Calculations on tetragonal Al4 Cd1 In2 La1 in P4/mmm with WC yield a density of states within about 0.2 eV of the Fermi level of 0.356 states/eV per atom. Calculations on t-zirconium(IV) oxide (+0.75% shear strain between [100] and [001]) with DSH yield a calculated band gap of 6.57 eV. Experimentally, unstrained ZrO2 (tetragonal, P42/nmc) has a band gap of 5.8 eV. With r²SCAN+D3(BJ), we obtain for monoclinic C7H4Br2O in P2_1/m a lattice constant a of 3.985 Å, a lattice constant b of 14.76 Å, a lattice constant c of 6.049 Å, a density of 2.468 g/cm³, a mean distance to the nearest neighbour of 1.262 Å and a β of the conventional cell of 93.98 °. Calculations on Ni3Au3Sn2 in Pm with rSCAN yield a density of states within about 0.2 eV of the Fermi level of 0.496 states/eV per atom. Calculations on tetragonal CoZrF6 (cobalt zirconium hexafluoride) in I4/m with TASK yield a largest spin moment on one atom of 2.825 μB. Calculations on stannite-type CuMn2InSe4 in I-42m (-0.5% uniaxial strain along [110]) with vdW-DF-C09 yield a calculated band gap of 0.93 eV. Calculations on HfNi7 in P-6m2 with mBEEF yield a magnetic moment of 0.34 μB/atom. Calculations on monoclinic Ni1 Sc5 in C2/m with BLYP yield a density of states within about 0.2 eV of the Fermi level of 1.421 states/eV per atom. Calculations on monoclinic Ge1 Se1 Sn1 Te1 in Pm with r²SCAN+rVV10 yield a lattice constant a of 4.725 Å, a lattice constant b of 4.104 Å, a lattice constant c of 11.54 Å, a density of 5.908 g/cm³, a mean distance to the nearest neighbour of 2.701 Å and a β of the conventional cell of 90.54 °. Calculations on monoclinic Ba1 In1 Zn1 in C2/m with WC (remark: doubtful: it includes the strain energy of another functional's geometry) yield a formation energy of -0.33 eV/atom. Calculations on monoclinic C4H8N2S4 in C2/m with rVV10 yield a calculated smallest direct gap of 0.925 eV. Calculations on tetragonal Al1 Mg2 Na1 Se4 in I-42m with HSE yield a calculated band gap of 3.54 eV. Calculations on tetragonal B1 Co6 Pb1 Sn1 in P4/nmm with GGA-PBEsol yield a volume of 11.8 Å³/atom. Calculations on Fe2Pd6Au in Fmmm (spins alternating (010) planes) with GGA-PBEsol yield a density of states within about 0.4 eV of the Fermi level of 0.903 states/eV per atom, a largest spin moment on one atom of 3.111 μB and an energy relative to the ferromagnetic start of 35.12 meV per Fe atom. With vdW-DF2, we obtain for hexagonal molybdenum(IV) telluride a calculated smallest direct gap of 0.748 eV. Measurements on it find a smallest direct gap of 1.03 eV (room-temperature photoluminescence). With GGA-PBEsol, we obtain for rhombohedral Fe3 Mn1 Si4 in R3 a lattice constant a of 6.271 Å, a lattice constant c of 7.689 Å, a density of 6.370 g/cm³, a mean distance to the nearest neighbour of 2.268 Å, a shortest distance from Fe to its first shell of neighbours of 2.264 Å and a longest distance from Fe to its first shell of neighbours of 2.740 Å.